First-principles data

[LAK] Al2B3N5 [Cm], Si substituting for B (site 2 of 3), 11.1% Si: theoretical largest gap near E_F = 3.388 eV, theoretical energy gap between occupied and unoccupied states = 0.000 eV
[PBEsol0] tetragonal GeSi2N4 [I-42d, No. 122], In atom occupying a Si lattice site, 25% In-doped: theoretical largest gap near E_F = 2.547 eV, theoretical energy gap between occupied and unoccupied states = 0.000 eV, net spin magnetisation per cell = 1 μ_B, highest spin moment of any atom = 0.189 μ_B
[vdW-DF-cx] trigonal Al4Se3S [P3m1, No. 156], Zn atom occupying an Al lattice site (site 2 of 4), 1/16 substitution: theoretical largest gap near E_F = 0.860 eV, theoretical energy gap between occupied and unoccupied states = 0.000 eV
[DFT (PBE)] GeHf2O6 [C222], N substituting for O (next to 2 Hf), 16.7% N: theoretical largest gap near E_F = 2.930 eV
[PBE+D3(BJ)] trigonal GaAl2P2As [P3m1, No. 156], neutral missing Ga atom, supercell of 24 atoms: theoretical largest gap near E_F = 0.955 eV, theoretical energy gap between occupied and unoccupied states = 0.000 eV
[PBE+D3(BJ)] Ga3AlAs4 [Amm2]: theoretical largest gap near E_F = 0.640 eV, theoretical energy gap between occupied and unoccupied states = 0.640 eV [measured: Ga0.75Al0.25As (alloy, F-43m): band gap 1.81 eV (film, 300 K, direct, reflectivity)]
[DFT (PBEsol)] layered hexagonal AlN, O atom occupying a N lattice site, 1/24 substitution: theoretical largest gap near E_F = 3.150 eV, theoretical energy gap between occupied and unoccupied states = 0.000 eV [measured: undoped AlN (P63mc): band gap 6.19 eV (7 K)]
[HSEsol] trigonal AlSb [P3m1, No. 156], neutral missing Sb atom, 36-atom simulation cell, +1% equibiaxial strain parallel to (0001) (remark: doubtful): theoretical largest gap near E_F = 0.734 eV, net spin magnetisation per cell = 1 μ_B [measured: undoped AlSb (phase not stated): band gap 1.6 eV (indirect, conduction minimum near X)]
[r2SCAN+rVV10] SnPtS2Se2 [P3m1], neutral S vacancy (next to 3 Sn), 24-atom cell: theoretical largest gap near E_F = 0.616 eV, theoretical energy gap between occupied and unoccupied states = 0.616 eV
[DFT (PBE)] monoclinic GeSi2O6 [C2, No. 5]: theoretical largest gap near E_F = 4.754 eV, theoretical energy gap between occupied and unoccupied states = 4.754 eV
[DFT (PBEsol)] Sb2Ge3O9, 2D form: theoretical largest gap near E_F = 4.076 eV, theoretical energy gap between occupied and unoccupied states = 4.076 eV
[PBE+D3(BJ)] monoclinic Al6AsP2Sb3 [Cm, No. 8], Si atom occupying an As lattice site, 1/4 substitution: theoretical largest gap near E_F = 0.474 eV, theoretical energy gap between occupied and unoccupied states = 0.000 eV
[PW91] monoclinic BiCs [P21/c, No. 14]: theoretical largest gap near E_F = 0.283 eV, theoretical energy gap between occupied and unoccupied states = 0.283 eV
[hybrid DFT (HSE06)] Al3InPAs3 [Pm], neutral In-on-Al antisite (next to 4 As), 32-atom cell: theoretical largest gap near E_F = 2.117 eV, theoretical energy gap between occupied and unoccupied states = 2.117 eV
[PBE0@PBE] zinc-blende ZnSe [F-43m], neutral Zn interstitial, 32-atom cell: theoretical largest gap near E_F = 1.360 eV, theoretical energy gap between occupied and unoccupied states = 1.106 eV [measured: undoped ZnSe (F-43m): band gap 2.8 eV (bulk)]
[vdW-DF] orthorhombic ZrHf3O8 [Pmm2, No. 25], N atom occupying an O lattice site (site 2 of 6), 6.25% N-doped: theoretical largest gap near E_F = 2.927 eV, theoretical energy gap between occupied and unoccupied states = 0.346 eV
[DFT (PBE)] triclinic Zn2Mg5O7 [P-1, No. 2], neutral interstitial H atom, supercell of 28 atoms: theoretical largest gap near E_F = 2.484 eV, theoretical energy gap between occupied and unoccupied states = 0.000 eV
[HSEsol] HfZr3O8 [P-42m], Y substituting for Zr (4-fold site), 16.7% Y: theoretical largest gap near E_F = 5.446 eV, theoretical energy gap between occupied and unoccupied states = 0.000 eV, net spin magnetisation per cell = 1 μ_B, highest spin moment of any atom = 0.074 μ_B
[DFT (PBEsol)] tetragonal Cs2IBr [I4/mmm, No. 139], Te atom occupying a Br lattice site, biaxial ε_∥ = -0.8% on (001), doping level 1/8: theoretical largest gap near E_F = 3.049 eV, theoretical energy gap between occupied and unoccupied states = 0.000 eV
[r2SCAN+D3(BJ)] wurtzite BAs: theoretical largest gap near E_F = 1.345 eV, theoretical energy gap between occupied and unoccupied states = 1.345 eV [measured: BAs (cubic, F-43m): band gap 1.81 eV]
[DFT (PBE)] orthorhombic WO3 [Cmcm, No. 63], Ta atom occupying a W lattice site, biaxial ε_∥ = +2.4% on (010), 25% Ta: theoretical largest gap near E_F = 1.506 eV, theoretical energy gap between occupied and unoccupied states = 0.000 eV [measured: undoped WO3 (phase not stated): band gap 2.7 eV (indirect, approximate)]
[BLYP] SiGe [P3m1]: theoretical largest gap near E_F = 0.559 eV, theoretical energy gap between occupied and unoccupied states = 0.559 eV [measured: Si0.5Ge0.5 (alloy, amorphous): optical gap 1.45 eV (film, hydrogenated a-Si,Ge:H, about 50 at.% Ge, glow discharge, Tauc plot)]
[B3LYP] Zn2SSe [P-4m2]: theoretical largest gap near E_F = 2.864 eV, theoretical energy gap between occupied and unoccupied states = 2.864 eV
[hybrid DFT (HSE06)] orthorhombic TiHfO4 [Pmc21, No. 26]: theoretical largest gap near E_F = 4.327 eV, theoretical energy gap between occupied and unoccupied states = 4.327 eV [measured: TiHfO4 (orthorhombic, Pbcn): optical gap 3.42 eV (nanostructure, nanocrystalline sputtered film, allowed indirect transition, optical transmission)]